Crystal	Space group	System	Method	Result	observed
rhombohedral Sn₅Ni₅NbZr₄	R3m	Ge_Sn (site 5 of 5), 1 out of 15	HSE06 hybrid DFT	ΔE_sub -0.16 eV	-
monoclinic Hg₂TeBr₃	P2₁/c	-	r2SCAN meta-GGA	calculated widest gap in the density of states around EF 2.170 eV; calculated E_gap (HOMO-LUMO) 2.170 eV	band gap = 2.03 eV (optical absorption edge)
BaHf2O5	C2/m	Ca substituting for Ba (12-fold site), 1 in 6	HSE06 hybrid DFT	calculated widest gap in the density of states around EF 5.160 eV; calculated E_gap (HOMO-LUMO) 5.160 eV	-
tetragonal Al₃MoNbTi₃	P4mm	Ga_Al (next to 4 Al, 4 Nb and 4 Ti), 1 out of 12	r2SCAN meta-GGA	density of electronic states g(E) within roughly 0.4 eV on either side of the Fermi level 0.867 states/eV per atom	-